{"compound": "CdO", "space_group": "P6₃/mmc, no. 194", "method": "DFT-HSE06", "mean atomic volume [A^3/atom]": 15, "lab value": "CdO (Fm-3m): volume 12.94 Å³/atom (diffraction)"}